When zirconium cobalt germanide (Zr<sub>3</sub>Co<sub>6</sub>Ge<sub>2</sub>) [Im-3m] is calculated with DFT (r2SCAN), the magnetic moment is 0.8 μ_B/atom.

We ran DFT (r2SCAN) on intermetallic Hf<sub>4</sub>Ru<sub>3</sub>Zn [Pmmm] and found that its Im ε<sub>inter</sub> at ħω = 0.5 eV is 17, its Im ε<sub>inter</sub> at ħω = 0.75 eV is 18, its Im ε<sub>inter</sub> at ħω = 1 eV is 28, its Im ε<sub>inter</sub> at ħω = 1.25 eV is 34, its Im ε<sub>inter</sub> at ħω = 1.5 eV is 35 and its Im ε<sub>inter</sub> at ħω = 2 eV is 27.

We ran r2SCAN+rVV10 on Ag<sub>2</sub>GeMnSe<sub>4</sub> [Pmn2<sub>1</sub>] and found that its pressure derivative of the band gap is 44.1 meV/GPa, its calculated volume deformation potential of the band gap a<sub>V</sub> is -2.20 eV, its calculated direct-gap volume deformation potential a<sub>V</sub> is -2.20 eV, its d ln μ/d ln V of the magnetic moment μ is 0.08 and its modulus of hydrostatic compression is 49.9 GPa.

When cobalt silicide (Co<sub>5</sub>Si) [Cmmm] is calculated with DFT (r2SCAN), the magnetic moment is 1.4 μ_B/atom.

We ran DFT (r2SCAN) on intermetallic La<sub>2</sub>Ag<sub>2</sub>In [P4/mbm] and found that its principal EFG component V<sub>zz</sub> at the La site is 0.66 ×10²¹ V/m², its asymmetry parameter η of the La EFG tensor is 0.11, its modulus of the lanthanum nuclear quadrupole coupling e²Qq/h is 3.27 MHz, its position of the highest-frequency peak in the lanthanum NQR spectrum is 0.699 MHz, its principal EFG component V<sub>zz</sub> at the Ag site is 9.62 ×10²¹ V/m² and its asymmetry parameter η of the Ag EFG tensor is 0.05.

When intermetallic ScPt<sub>8</sub> [I4/mmm] is calculated with DFT (r2SCAN), the Fermi-level DOS projected onto Sc 3d orbitals (per eV per Sc atom) is 0.14 and the Fermi-level DOS projected onto Pt 5d orbitals (per eV per Pt atom) is 1.07.

When Cu(AsF6)2 [P-1] is calculated with r2SCAN+rVV10, the n-type DOS effective mass is 28 m_e, the effective density of states in the conduction band at room temperature is 3.7e+21 cm⁻³, the energy separation to the next conduction band of the same spin is 2.69 eV, the m<sub>h</sub> is 33 m_e, the in-plane hole effective mass m*<sub>h</sub>,∥ is 23 m_e and the m<sub>dh</sub>* is 17 m_e.

When yttrium iridium boride (YIr<sub>4</sub>B<sub>4</sub>) [P4<sub>2</sub>/n] is calculated with DFT (r2SCAN), the Im ε<sub>inter</sub> at ħω = 3 eV is 14 and the Im ε<sub>inter</sub> at ħω = 5 eV is 10.

When C<sub>17</sub>H<sub>13</sub>BrN<sub>4</sub>O<sub>2</sub> [P-1] is calculated with r2SCAN+rVV10 shifted to the HSE06 gap, the n<sub>∞</sub> is 1.89, the ion-clamped dielectric constant is 3.56, the index of refraction n for 589 nm light is 1.99, the optical anisotropy Δn in the long-wavelength limit is 0.551, the refractive-index anisotropy at 589 nm is 0.715 and the constringence is 9.9.

When Ba<sub>6</sub>Br<sub>2</sub>IN<sub>3</sub> [P-3m1] is calculated with r2SCAN+rVV10 shifted to the HSE06 gap, the refractive index perpendicular to the c axis at 589 nm is 2.42 and the n<sub>c</sub>(589 nm) is 2.44.

We ran r2SCAN+rVV10 on AsBi<sub>3</sub>La<sub>8</sub>Te<sub>4</sub> [R-3m] and found that its DOS at E<sub>F</sub> is 0.47 per eV per atom.

When langbeinite-type Cs<sub>2</sub>Mg<sub>2</sub>O<sub>12</sub>W<sub>3</sub> is calculated with DFT (r2SCAN), the pressure derivative of the band gap is 19.9 meV/GPa, the calculated volume deformation potential of the band gap a<sub>V</sub> is -0.87 eV, the calculated direct-gap volume deformation potential a<sub>V</sub> is -1.08 eV and the modulus of hydrostatic compression is 43.7 GPa.

When barium ruthenium iridium germanide (Ba<sub>2</sub>RuIrGe<sub>2</sub>) [P-4m2] is calculated with r2SCAN+rVV10, the volume-normalised absorption cross-section of a small spherical particle in water over 400–700 nm is 16 μm²/μm³ and the volume-normalised absorption cross-section of a small spherical particle in water over 700–1350 nm is 6.1 μm²/μm³.

When intermetallic HfPdIn [P-62c] is calculated with DFT (r2SCAN), the DOS at E<sub>F</sub> is 0.36 per eV per atom.

We ran hybrid DFT (HSE06) on magnesium gallium selenide (MgGa<sub>2</sub>Se<sub>4</sub>) [P-42m] and found that its calculated min. direct gap is 2.31 eV and its calculated band gap with SOC is 2.21 eV. Measurements on MgGa2Se4 (defect chalcopyrite-like, tetragonal, I-4) find a band gap of 2.96 eV (powder, 300 K, UV-Vis-NIR diffuse reflectance).

We ran DFT (r2SCAN) on intermetallic SrAuZn<sub>2</sub>Sn [Imm2] and found that its nearest-neighbour Au–Zn distance is 2.56 Å, its nearest-neighbour Zn–Sn distance is 2.69 Å, its minimum Zn–Zn interatomic distance is 2.70 Å and its nearest-neighbour Sr–Au distance is 3.34 Å.